DFT results

At the r²SCAN level, the (001) surface of CoTa2O6 in P42/mnm (18.0 Å film) (remark: doubtful) shows a computed band gap of 1.03 eV. Experiment gives CoTa2O6 (P42/mnm) an optical gap of 3.22 eV (taking the gap as direct, at an unstated temperature, by diffuse reflectance, on a powder).

According to GW (G0W0@PBE), rock-salt LiBr in Fm-3m has a computed band gap of 7.32 eV. In experiments on it, the optical gap is 7.2 eV (lowest absorption peak).

According to PBE0, a freestanding sheet of NbMoReS6 in No. 8 (2 layers) has a computed band gap of 1.93 eV.

At the GGA-PBE level, a (100)-oriented surface of famatinite-type Cu3SbSe4 (5.7 Å film) shows a computed band gap of 0.00 eV. Measurements on bulk Cu3SbSe4 (I-42m) find a band gap of 0.31 eV.

According to PBE0, In2SeS in No. 160 has a computed band gap of 1.77 eV.

According to GGA-PBEsol, a (001)-oriented surface of scheelite strontium tungstate (11.8 Å film) has a computed band gap of 4.34 eV.

According to HSE, In2TeS in No. 31 (remark: doubtful: the k-points may have missed a band edge, or a crossing of bands) has a computed band gap of 0.97 eV.

According to MS2, a sheet of Cr2I2ClBr3 has a computed band gap of 2.27 eV.